Calculated properties

compound & symmetry & case & functional & remark & result & measured \\
\hline
Cs4Ba4Ni11Cu5SiAs15 & P1 & - & r²SCAN & - & volume 22.0 Å³/atom & - \\
orthorhombic Sc$_2$VO$_5$(110) slab & Cmc2$_1$ & - & r2SCAN+rVV10 & - & ionization energy 4.35 eV & - \\
trigonal Ag$_2$HfO$_3$(11-20) slab & P31m & - & r²SCAN & may be polar & surface energy 1.10 J/m2 & - \\
triclinic AlVO$_4$ & P-1 & - & r2SCAN+U & - & formation energy -2.79 eV/atom & - \\
cubic Sc$_2$PtIn & Fm-3m & - & r²SCAN & - & net magnetic moment 0.00 μB/atom & - \\
tetragonal LiIn$_5$Se$_8$ & P-42m & - & r2SCAN+rVV10 & - & computed band gap 1.17 eV & - \\
monoclinic Bi$_2$HgO$_4$ & P2$_1$/c & - & HSE & - & computed band gap 3.09 eV & - \\
triclinic Mn$_8$Sb$_{16}$O$_{33}$ & P1 & - & r2SCAN+U & - & largest atomic moment 4.19 μB; magnetisation 0.00 T; lead of parallel spins over the best other order -23 meV per magnetic atom & - \\
orthorhombic Sr$_{23}$O$_{22}$(O$_2$)$_2$ & Pmmm & - & r²SCAN & - & density 4.73 g/cm³; energy above competing phases 52 meV/atom; cohesive energy 5.11 eV/atom; states at Fermi level 0.23 per eV per atom & - \\
orthorhombic Nd$_3$Mn$_4$Sn$_4$ & Immm & - & r²SCAN & - & density 7.16 g/cm³; energy above competing phases -19 meV/atom; states at Fermi level 0.52 per eV per atom & - \\
LiAg2VS4 & I-4 & - & r2SCAN+rVV10 & - & net magnetic moment 0.00 μB/atom & - \\
Si5B11C5P11 & Pmm2 & (101) surface & r2SCAN+rVV10 & may be polar & surface energy 3.09 J/m2 & - \\
hexagonal HoScOs$_4$ & P6$_3$mc & - & r²SCAN & - & volume 17.1 Å³/atom & - \\
cubic HfFeSb & F-43m & - & r²SCAN & - & bulk modulus 127 GPa & - \\
orthorhombic BaCd$_4$Al$_{12}$TeSe$_8$S$_{12}$ & Fmm2 & - & r²SCAN & - & volume 25.2 Å³/atom & - \\
orthorhombic GaZr$_4$N$_4$(010) slab & Cmcm & - & r²SCAN & - & surface energy 0.77 J/m2 & - \\
tetragonal ordered Ge$_{0.125}$Si$_{0.875}$ & I-42m & - & the study of doping limits (r2SCAN, against HSE06's band edges) & - & p-type doping limit above the valence-band top -1.40 eV; n-type doping limit below the conduction-band bottom -1.36 eV & - \\
MnP-type IrSi & Pnma & - & r²SCAN & - & bulk modulus 227 GPa & - \\
triclinic NaGdGe$_{28}$Se$_6$S$_{24}$ & P-1 & - & r²SCAN & the magnetic order is undecided & net magnetic moment 0.12 μB/atom & - \\
Mo6ZnP & Pm-3 & (100) surface & r²SCAN & - & surface energy 2.66 J/m2 & - \\
rhombohedral Li$_8$TaNb$_7$O$_{24}$ & R3 & - & r²SCAN & - & computed band gap 4.01 eV & - \\
YCoAl & Pnma & - & r²SCAN & - & shear modulus 46 GPa; Young's modulus 115 GPa & - \\
BaMn2Sb2 & I4/mmm & - & r2SCAN+rVV10 & - & density 5.89 g/cm³; energy above competing phases -83 meV/atom; cohesive energy 3.68 eV/atom & - \\
Sn(SeO3)2 & Pa-3 & - & r2SCAN+rVV10 & - & net magnetic moment 0.00 μB/atom & - \\
triclinic Tl$_2$SbF$_7$ & P-1 & - & HSE & - & computed least direct gap 4.58 eV & - \\
orthorhombic SrCu$_2$O$_2$(100) slab & Immm & - & r²SCAN & - & surface energy 0.46 J/m2 & - \\
orthorhombic Ca$_2$TaO$_4$(001) slab & Pbca & - & r²SCAN & - & surface energy 0.78 J/m2 & - \\
monoclinic Gd$_2$Ge$_2$O$_7$ & C2/m & - & HSE & - & volume 14.6 Å³/atom & Gd2Ge2O7 (P1): volume = 13.02 Å³/atom (diffraction) \\
trigonal CuTcO$_4$ & P3$_1$21 & - & r2SCAN+U+rVV10 & - & volume 15.0 Å³/atom & - \\
tetragonal Mg$_2$RhAuSb$_2$ & I-42d & - & r2SCAN+rVV10 & - & density 7.83 g/cm³; energy above competing phases 9 meV/atom; cohesive energy 3.68 eV/atom; states at Fermi level 0.43 per eV per atom & - \\
orthorhombic ZrNiAs & Pnma & - & GGA-PBEsol & - & density 8.31 g/cm³; energy above competing phases -28 meV/atom; states at Fermi level 0.48 per eV per atom & - \\
tetragonal YNi$_4$As$_2$(210) slab & P4$_2$/mnm & no spin & r²SCAN & - & work function 3.66 eV & - \\